First-principles data

MgSnN2 (space group R-3m)
functional: HSE06
theoretical E_g^dir: 3.36 eV
lab value: MgSnN2 (alloy, Fm-3m): band gap = 2.3 eV

CrSBr (space group Pmmn)
functional: HSE06
theoretical E_g^dir: 1.78 eV
lab value: band gap = 1.5 eV (approximate)

TaO5N (space group Cmme)
functional: r²SCAN+rVV10
theoretical E_g^dir: 1.66 eV

LaTlO3 (space group P63/mmc)
functional: HSE06
theoretical E_g^dir: 2.98 eV
ρ: 7.94 g/cm³
signed distance to the hull of all other phases (positive above): -31 meV atom⁻¹

VK2O2S (space group Cmcm)
functional: HSE06
theoretical E_g^dir: 2.47 eV

Ga3CoO6 (space group P-6m2)
functional: HSE06
theoretical E_g^dir: 2.52 eV

W26S53 (space group Cm)
functional: HSE06
theoretical E_g^dir: 1.79 eV

PdMg3Tl2O8 (space group R-3m)
functional: HSE06
theoretical E_g^dir: 2.78 eV